First-principles data

Task: estimate the r2SCAN result for In3Ga2P2Sb3 [C2].
Answer: lattice constant a 13.65 Å, lattice constant b 6.131 Å, lattice constant c 9.607 Å, density 5.295 g/cm³, mean distance to the nearest neighbour 2.516 Å and β of the conventional cell 134.7 °

Task: estimate the OFR2 result for ScInSnAl [P-1].
Answer: density of states within about 0.4 eV of the Fermi level 0.450 states/eV per atom

Q: What does PET-OMat-S (machine-learned potential) give for L12 ZrPt3 [Pm-3m]?
A: The volume is 16.5 Å³ per atom.
In experiments on it, the volume is 15.88 Å³/atom (diffraction).

Q: What does r2SCAN give for Al6N2PAs3 [P3m1]?
A: The density is 3.428 g/cm³, the mean distance to the nearest neighbour is 2.173 Å, the lattice constant a is 3.694 Å, the lattice constant c is 18.27 Å and the mean distance from the Al site to its first shell of neighbours is 2.277 Å.

Task: estimate the r2SCAN result for Hg3Sn2Se4Te [R3m].
Answer: formation energy -0.24 eV per atom

Task: estimate the r2SCAN result for FePdAl2 [P4/mmm] (remark: without LO-TO splitting).
Answer: highest zone-center phonon 443 cm⁻¹

Task: estimate the r2SCAN result for GaSb4P2As3 [Imm2] (remark: without LO-TO splitting).
Answer: highest zone-center phonon 330 cm⁻¹

Q: What does HSE06 give for CaSnO3 [Cmcm] (+2% uniaxial strain along [100])?
A: The calculated band gap is 4.10 eV.
Experimentally, unstrained CaSnO3 (perovskite, Pnma) has an optical gap of 4.44 eV.

Task: estimate the evGW@r2SCAN result for RhAsSe [P2_13].
Answer: calculated band gap 1.57 eV

Q: What does MS-B86bl give for MgLaCu2 [R-3m]?
A: The density of states within about 0.2 eV of the Fermi level is 0.706 states/eV per atom and the mean Fermi velocity is 4.655 10⁵ m/s.

Q: What does GAM give for ordered In0.5Ga0.5Se [C2/c]?
A: The formation energy is -0.44 eV per atom.

Q: What does LDA give for HfAu4 [I4/m] (ε_[001] = +1%, uniaxial)?
A: The volume is 17.0 Å³ per atom.

Task: estimate the PBEsol result for CaSnF6 [P312] (remark: without LO-TO splitting).
Answer: highest zone-center phonon 576 cm⁻¹

Q: What does PBEsol give for SrNi3ZnAl [P2/m] (remark: without LO-TO splitting)?
A: The highest zone-center phonon is 326 cm⁻¹.

Q: What does r2SCAN+D3(BJ) give for SbAs3S2Se4 [Cm] (remark: doubtful: the cell and its end members may not have kept one structure)?
A: The energy of mixing from Sb2SSe2 and As2SSe2 in the R-3m structure is 4.759 meV/atom.

Q: What does r2SCAN give for Ag2HgSnS2TeSe [P1]?
A: The density is 6.078 g/cm³, the mean distance to the nearest neighbour is 2.539 Å, the lattice constant a is 5.961 Å, the lattice constant b is 5.998 Å, the lattice constant c is 7.434 Å and the mean distance from Se to its 4 nearest neighbours is 2.660 Å.